DFT results

orthorhombic KTiTaO5 (space group Pnma, no. 62) by HSEsol => net magnetization 0.0 μ_B/atom
ferroelectric orthorhombic zirconium(IV) oxide by SCAN => formation enthalpy -3.8 eV/atom [experimental value: ZrO2 (baddeleyite, P21/c): formation enthalpy = -258.2 kcal/mol]
orthorhombic Ba4CaPdSi8B4O28 (space group Fmm2, no. 42) by r2SCAN meta-GGA => V/N 13 Å^3/atom
monoclinic Ta2ReSeS5 (space group Cm, no. 8) by r2SCAN meta-GGA => bulk modulus B 41 GPa
monoclinic K3BP2 (space group C2/c, no. 15) by r2SCAN meta-GGA => V/N 29 Å^3/atom [experimental value: volume = 29.20 Å³/atom (diffraction)]
tetragonal TmPtCuSi2 (space group P4/nmm, no. 129) by r2SCAN meta-GGA => V/N 16 Å^3/atom
α-diiron trioxide, (0001)-oriented surface, on: cation by r2SCAN+U => CO adsorption energy at a metal or metalloid cation site -0.63 eV, H2O adsorption energy at a metal or metalloid cation site -1.13 eV, E_ads(CO) − E_ads(H2O) on a metal or metalloid ion 0.50 eV
trigonal Zr6O2N (space group P-31m, no. 162), (10-10)-oriented surface by r2SCAN meta-GGA => surface energy per unit area 1.7 J/m^2
tetragonal CaNiBN (space group P4/nmm, no. 129), neutral N vacancy (VN) by r2SCAN with the RPA's correction => V_N formation energy (RPA-corrected) 3.03 eV
orthorhombic caesium dinitramide (space group Pca2_1, no. 29) by r2SCAN meta-GGA => formation enthalpy -0.5 eV/atom [experimental value: CsN3O4 (phase not stated): formation enthalpy = -273.55 kJ/mol, or -0.35439 eV/atom]
La2PtO4 (space group I4/mmm), (103) surface by r2SCAN meta-GGA => work function φ 4.9 eV
orthorhombic Cr5B6 (space group Cmmm, no. 65), (081)-oriented surface by r2SCAN meta-GGA => work function φ 5.0 eV